First-principles data

Crystal  Symmetry  System  Method  Remark  Result  expt.
molybdenum(111) slab  Im-3m  film 9.9 angstroms in thickness  r2SCAN meta-GGA  -  density of states within about 0.2 eV of the Fermi energy 0.692 states/eV per atom  -
Hf<sub>3</sub>Sc(10-10) slab  P6<sub>3</sub>/mmc  film 11.1 angstroms in thickness  DFT (PBE)  -  density of states within about 0.2 eV of the Fermi energy 1.165 states/eV per atom  -
AsBaNi<sub>2</sub>P(100) slab  I4mm  film 4.0 angstroms in thickness  DFT-LDA  -  density of states within about 0.2 eV of the Fermi energy 0.492 states/eV per atom  -
ZrSi2  Fddd  (001) surface, 4.5 Å film  RPBE  doubtful  density of states within about 0.2 eV of the Fermi energy 0.808 states/eV per atom  -
Co<sub>2</sub>Pd  -  (001) thin film, approximately 12 Å thick, {110} in cubic notation, with iron replacing the outermost cobalt  DFT (PBE)  -  density of states within about 0.2 eV of the Fermi energy 1.226 states/eV per atom; spin polarisation near the Fermi level -77.45 %; max. atomic spin moment m<sub>s</sub> 3.037 μB  -
N<sub>4</sub>Ti<sub>3</sub>Zr  R-3m  -  DFT (PBE)  -  density of states within about 0.2 eV of the Fermi energy 0.410 states/eV per atom  -
N<sub>2</sub>NbTi(001) slab  I4<sub>1</sub>/amd  film 4.3 angstroms in thickness  DFT (PBE)  -  density of states within about 0.2 eV of the Fermi energy 0.646 states/eV per atom  -
CHf<sub>2</sub>N<sub>2</sub>Zr(10-10) slab  P-3m1  film 11.3 angstroms in thickness  DFT (PBE)  -  density of states within about 0.2 eV of the Fermi energy 0.279 states/eV per atom  -
Al<sub>4</sub>Ni<sub>3</sub>(001) slab  C2/m  film 13.7 angstroms in thickness  DFT (PBE)  doubtful  density of states within about 0.2 eV of the Fermi energy 0.513 states/eV per atom  -
Pt2Ni3  C2/m  -  DFT (PBE)  -  density of states within about 0.2 eV of the Fermi energy 1.506 states/eV per atom; spin polarisation near the Fermi level -68.32 %; max. atomic spin moment m<sub>s</sub> 0.744 μB  -
GeNi<sub>2</sub>Si(010) slab  Pmn2<sub>1</sub>  film 16.0 angstroms in thickness  DFT (PBEsol)  -  density of states within about 0.2 eV of the Fermi energy 0.449 states/eV per atom  -
FeB  Cmcm  -  DFT-LDA  -  density of states within about 0.2 eV of the Fermi energy 0.827 states/eV per atom; mean Fermi speed 2.416 10⁵ m/s; spin polarisation near the Fermi level -57.53 %; max. atomic spin moment m<sub>s</sub> 1.093 μB  FeB (Pnma): ordered moment = 1.1 μB (for Fe, 4 K, magnetisation)